First-principles data

[DFT (PBE)] orthorhombic RuIrNiCu [Pmm2]: V/N = 12.9 Å³/atom
[MACE-MPA-0 (machine-learned potential)] monoclinic PtPd2NiSi4 [Pm], uniaxially strained by +1.5% along [010]: V/N = 14.3 Å³/atom
[MACE-MPA-0 (machine-learned potential)] C14 HfAl2, +3% (0001) biaxial strain: V/N = 18.1 Å³/atom
[DFT (PBEsol)] rhombohedral ordered Ge0.125Si0.875 [R3m], -0.8% (0001) biaxial strain: V/N = 20.1 Å³/atom
[r2SCAN meta-GGA] NiAs-type RhBi: V/N = 21.1 Å³/atom [measured: volume 20.55 Å³/atom (diffraction)]
[DFT (PBEsol)] monoclinic In2Ga3AlP6 [Cm], +0.8% (100) biaxial strain: V/N = 22.1 Å³/atom
[vdW-DF] NiAs-type barium monoxide, uniaxially strained by -2.4% along [1-100]: V/N = 21.5 Å³/atom
[PET-MAD-S 1.6 (machine-learned potential)] epsilon-elemental iron: V/N = 9.8 Å³/atom [measured: Fe (Im-3m): volume 11.77 Å³/atom (300 K, diffraction)]